{"formula": "KNiI4", "sg": "I41/a", "xc": "r2SCAN+rVV10", "V/N [Å3/atom]": 39.8}
{"formula": "Mg₂CaP₂", "sg": "P3̄m1", "xc": "HSE", "V/N [Å3/atom]": 21.6}
{"formula": "Li₂RbBP₂", "sg": "I4/mmm", "xc": "LAK", "V/N [Å3/atom]": 21.6}
{"formula": "Bi₄IrTeI", "sg": "C2/m", "xc": "r2SCAN+D4", "V/N [Å3/atom]": 34.3}
{"formula": "Sr8Ni8O23", "sg": "Pm", "xc": "r2SCAN+U", "V/N [Å3/atom]": 12.4}
{"formula": "Au₃Y", "sg": "P6₃/mmc", "xc": "GGA-PBE", "V/N [Å3/atom]": 20.4}
{"formula": "calcite-type VBO₃", "experiment": "volume 8.64 Å³/atom (diffraction)", "xc": "r²SCAN", "V/N [Å3/atom]": 8.9}
{"formula": "LiYPdSn", "sg": "F-43m", "xc": "HSE", "V/N [Å3/atom]": 18.8}
{"formula": "V₄SiSb₂", "sg": "I4/mcm", "case": "spin-paired calculation", "xc": "r²SCAN", "V/N [Å3/atom]": 16.1}
{"formula": "AuAgCl₄", "sg": "C2/c", "xc": "GGA-PBE", "V/N [Å3/atom]": 30.0}
{"formula": "TaBiO₄", "sg": "Cmc2₁", "experiment": "TaBiO4 (Pnna): volume 13.72 Å³/atom (diffraction)", "xc": "HSE", "V/N [Å3/atom]": 14.0}
{"formula": "CsBiS2", "sg": "C2/c", "xc": "r2SCAN+rVV10", "V/N [Å3/atom]": 36.4}
{"formula": "Gd2S3-type Sc₂O₃", "experiment": "Sc2O3 (Ia-3): volume 11.80 Å³/atom (diffraction)", "xc": "HSE", "V/N [Å3/atom]": 10.3}
{"formula": "GaInSc₂", "sg": "Cmcm", "xc": "r²SCAN", "V/N [Å3/atom]": 21.2}
{"formula": "PdClF", "sg": "Pc", "xc": "r2SCAN+rVV10", "V/N [Å3/atom]": 17.1}
{"formula": "Hg₄Sc₃C", "sg": "R3̄m", "xc": "r²SCAN", "V/N [Å3/atom]": 20.4}
{"formula": "GaInS₂", "sg": "I4/mcm", "xc": "r2SCAN+rVV10", "V/N [Å3/atom]": 22.7}
{"formula": "Ag₂Pd₁₂Ni₃Ba₂", "sg": "R3̄m", "xc": "r²SCAN", "V/N [Å3/atom]": 17.1}
{"formula": "Al₂NiRe₂", "sg": "I4/mmm", "xc": "r²SCAN", "V/N [Å3/atom]": 13.2}
{"formula": "CsPrHgSe3", "sg": "Cmcm", "experiment": "volume 31.99 Å³/atom (153 K, diffraction)", "xc": "GGA-PBE", "V/N [Å3/atom]": 34.7}
{"formula": "Li₃SbSe₄", "sg": "P4̄2m", "xc": "HSE", "V/N [Å3/atom]": 26.9}
{"formula": "TlAuHf", "sg": "F4̄3m", "xc": "r²SCAN", "V/N [Å3/atom]": 22.7}
{"formula": "VTa₄Si₃", "sg": "I4/mcm", "case": "spin-paired calculation", "xc": "GGA-PBE", "V/N [Å3/atom]": 15.4}
{"formula": "Mn₃GeN", "sg": "I4/mcm", "xc": "r²SCAN", "V/N [Å3/atom]": 12.5}